First-principles data

Compound; Space group; Case; Theory; Calculated band gap [eV]; measured
tetragonal EuIr₂Si₂; I4/mmm; (100) slab, t_film = 8.1 Å; hybrid DFT (HSE06); 0.0; bulk EuIr2Si2 (I4/mmm): band gap 0 eV (a metal, no gap)
InAl4As4Sb; Cm; -; CAM-B3LYP; 3.9; -
hexagonal ordered CaCuAs₀.₅Sb₀.₅; P-6m2; (11-20) slab, t_film = 6.4 Å; DFT (r2SCAN); 0.6; -
RbNa2SbO4; I-42m; (100) surface, 8.9 Å film; hybrid DFT (HSE06); 4.2; -
monoclinic La₂AgP₂O; C2/m; (110) slab, t_film = 8.0 Å; HISS+SOC; 1.4; -
tetragonal Nb₄Sn₃; I4/mmm; -; HISS; 0.0; -
trigonal YAgTe₂; P-3m1; -; DFT (r2SCAN); 0.9; -
AuAgIn; I4mm; (110) surface, 11.2 Å film; HISS; 0.0; -